Calculated properties

LiLuAg2P2 [P-3m1]
functional: WC
remark: doubtful: the gap is so narrow that the bands may be crossed or inverted
theoretical band gap: 0.06 eV

Cs2AuF [R-3m, #166]
functional: HSE06
theoretical band gap: 2.92 eV

AlGaS2F2 [Pm, #6]
functional: HSE06+D3
theoretical band gap: 5.00 eV

InGaBP3 [P3m1]
functional: r2SCAN
theoretical band gap: 0.44 eV

Na2BaO2 [P-3m1, #164]
functional: PBEsol
theoretical band gap: 2.73 eV

cinnabar-type HgTe
functional: M08-SO
theoretical band gap: 2.47 eV
experiment: HgTe (F-43m): band gap = 0 eV (a semimetal, at an unstated temperature)

SrMn2As2 [P-3m1], on the lattice of SrMn2P2
functional: PBEsol+SOC
theoretical band gap: 0.00 eV

Hf2Mo [C2/m, #12]
functional: PBEsol+DMFT
theoretical band gap: 0.00 eV

WAl [P-1], on the lattice of WPt
functional: HSE12s
theoretical band gap: 0.00 eV

Nb2Si [I4/mcm, #140], with the lattice vectors of Mo2Si
functional: HSE06
theoretical band gap: 0.00 eV

SrPb2F6 [Immm, #71]
functional: r2SCAN+rVV10
theoretical band gap: 4.88 eV

In7Sn2 [P-31m, #162]
functional: PBEsol
theoretical band gap: 0.00 eV

wurtzite InN [P63mc], -1.6% uniaxial strain along [11-20]
functional: AM05
theoretical band gap: 0.00 eV
experiment: unstrained InN (wurtzite, P63mc): band gap = 0.7 eV (298 K, approximate)

TaW2MoN4 [Pmm2, #25]
functional: HSE06
theoretical band gap: 0.00 eV

GaSb2BAs4 [P3m1, #156]
functional: rev-vdW-DF2
theoretical band gap: 0.00 eV

Al5P2As2Bi [R3m, #160]
functional: r2SCAN+D3(BJ)-ATM
theoretical band gap: 0.00 eV

TlCu2InCl6 [R-3, #148], at 1 GPa
functional: HSE06
theoretical band gap: 3.03 eV

TiRuWN3 [P-6, #174]
functional: HSE06
theoretical band gap: 0.00 eV

RuCu3Al4 [P4/mmm, #123]
functional: HISS
theoretical band gap: 0.00 eV

KNaCu2Se2 [P-3m1], -3% biaxial strain in the (0001) plane, other dimensions held
functional: r2SCANh
theoretical band gap: 1.31 eV

AlBN2 [Pm, #6]
functional: LDA
theoretical band gap: 1.49 eV

SrMgAu2 [P4/mmm, #123], with the lattice vectors of CaMgAu2
functional: HSE06
theoretical band gap: 0.00 eV

Mg2V2O7 [C2/m, #12]
functional: revM11
theoretical band gap: 9.62 eV

LaY4Au [P4/mmm, #123]
functional: HSE06
remark: doubtful: it relaxed to a cell whose proportions differ from the given one's by over 8%
theoretical band gap: 0.00 eV